{"compound": "ZrPtGe2", "space_group": "P4/nmm", "method": "GGA-PBEsol", "theoretical band gap [eV]": 0.00}
{"compound": "ScBiSe3", "space_group": "P2_1/m", "method": "DD-r2SCANH", "theoretical band gap [eV]": 1.68}
{"compound": "dilithium peroxide", "space_group": "P-62m", "system": "+1% uniaxial deformation along [1-100]", "method": "HSE06", "theoretical band gap [eV]": 4.13, "observed": "unstrained LiO (P63/mmc): optical gap 3.0 eV (powder, 295 K, UV/Vis diffuse reflectance)"}
{"compound": "FrCsTiCl6", "space_group": "F-43m", "method": "DD-r2SCANH", "theoretical band gap [eV]": 5.37}
{"compound": "Fe2Al3", "space_group": "P-3m1", "system": "cell parameters taken from Fe2Ga3", "method": "PBEsol+DMFT", "theoretical band gap [eV]": 0.00}
{"compound": "monoclinic indium orthotantalate", "system": "-1% uniaxial deformation along [010]", "method": "HISS", "theoretical band gap [eV]": 6.21}
{"compound": "In5Al2As4P3", "space_group": "R3m", "system": "[1-100]–[0001] shear strain: +2.25%", "method": "GGA-PBEsol", "theoretical band gap [eV]": 0.26}
{"compound": "hafnium tungstate", "space_group": "P-3m1", "method": "rVV10", "remark": "doubtful: it relaxed to a cell whose proportions differ from the given one's by over 8%", "theoretical band gap [eV]": 3.67}
{"compound": "Rb2AgNbO4", "space_group": "I-42m", "system": "cell parameters taken from Rb2KNbO4", "method": "HSE06", "theoretical band gap [eV]": 3.23}
{"compound": "Ti4ZrN4", "space_group": "I4/m", "system": "under biaxial strain of -1.5% in the (001) plane", "method": "r²SCAN", "theoretical band gap [eV]": 0.00}
{"compound": "In2Ga2TeSe2S", "space_group": "Cm", "method": "HSE06+D3(BJ)", "theoretical band gap [eV]": 1.28}
{"compound": "ZrIr2Ni", "space_group": "P4/mmm", "method": "BEEF-vdW", "theoretical band gap [eV]": 0.00}
{"compound": "Cd3ZnTe4", "space_group": "Amm2", "system": "-1.5% uniaxial deformation along [100]", "method": "LDA", "theoretical band gap [eV]": 0.40}
{"compound": "Sc2Ga3AlN6", "space_group": "Cmmm", "method": "HSE06", "theoretical band gap [eV]": 1.75}
{"compound": "dicopper telluride", "space_group": "P6_3/mmc", "method": "HSE06", "theoretical band gap [eV]": 0.31, "observed": "Cu2Te (phase not stated): optical gap 1.08 eV"}
{"compound": "SrCa2SiCl2", "space_group": "Immm", "method": "LDA", "theoretical band gap [eV]": 0.00}